{"formula": "Zr2SrBaO6", "sg": "P4/mmm, No. 123", "case": "-0.8% uniaxial strain along [100]", "xc": "PBEsol", "average volume per atom [Å³/atom]": 14.3}
{"formula": "Nb3HfO8", "sg": "Cmmm, No. 65", "xc": "MACE-MPA-0 (machine-learned potential)", "average volume per atom [Å³/atom]": 12.4}
{"formula": "RuGe", "sg": "Pm-3m", "case": "+2.4% uniaxial strain along [001]", "xc": "PET-OMat-S (machine-learned potential)", "average volume per atom [Å³/atom]": 14.2}
{"formula": "PtCo2O4", "sg": "Imma, No. 74", "xc": "PET-OMat-S (machine-learned potential)", "remark": "not the ground state", "average volume per atom [Å³/atom]": 11.5}
{"formula": "Mg2CaAs2", "sg": "P-3m1, No. 164", "xc": "MACE-MPA-0+D3(BJ) (machine-learned potential)", "average volume per atom [Å³/atom]": 22.7, "measured": "volume 23.26 Å³/atom (diffraction)"}
{"formula": "AlCo3B", "sg": "Pm-3m, No. 221", "xc": "PET-OMat-S (machine-learned potential)", "average volume per atom [Å³/atom]": 10.7}
{"formula": "TiZr2HfO8", "sg": "P2, No. 3", "case": "P2 order with 25% unlike pairs", "xc": "PBEsol", "average volume per atom [Å³/atom]": 13.4}
{"formula": "VF2", "sg": "P42/mnm, No. 136", "case": "-0.5% biaxial strain in the (001) plane", "xc": "PBEsol", "average volume per atom [Å³/atom]": 12.1, "measured": "unstrained VF2 (P42/mnm): volume 12.44 Å³/atom (diffraction)"}
{"formula": "PbZrBa2O6", "sg": "Fm-3m, No. 225", "case": "at 5 GPa", "xc": "PET-OMAD-S+D3(BJ) (machine-learned potential)", "average volume per atom [Å³/atom]": 14.4}
{"formula": "Al2Ga2AsSb3", "sg": "R3m, No. 160", "case": "-0.75% uniaxial strain along [0001]", "xc": "PBEsol", "average volume per atom [Å³/atom]": 27.1}
{"formula": "ordered Sn0.5Si0.5O2", "sg": "Cmmm, No. 65", "case": "+0.5% biaxial strain in the (010) plane", "xc": "r²SCAN+rVV10", "average volume per atom [Å³/atom]": 9.9}
{"formula": "ordered In0.75Al0.25Sb", "sg": "Pm, No. 6", "xc": "r²SCAN", "average volume per atom [Å³/atom]": 33.7}
{"formula": "TaHfC2", "sg": "P-4m2, No. 115", "xc": "r²SCAN+rVV10", "average volume per atom [Å³/atom]": 14.7}
{"formula": "ordered PdGe0.5Si0.5", "sg": "P21, No. 4", "xc": "PBE", "average volume per atom [Å³/atom]": 15.9}
{"formula": "beta-SrBr2", "xc": "PBEsol", "average volume per atom [Å³/atom]": 32.6, "measured": "SrBr2 (P4/n): volume 32.22 Å³/atom (diffraction)"}
{"formula": "HgCdSSe", "sg": "Pmm2, No. 25", "xc": "PBE", "average volume per atom [Å³/atom]": 28.4}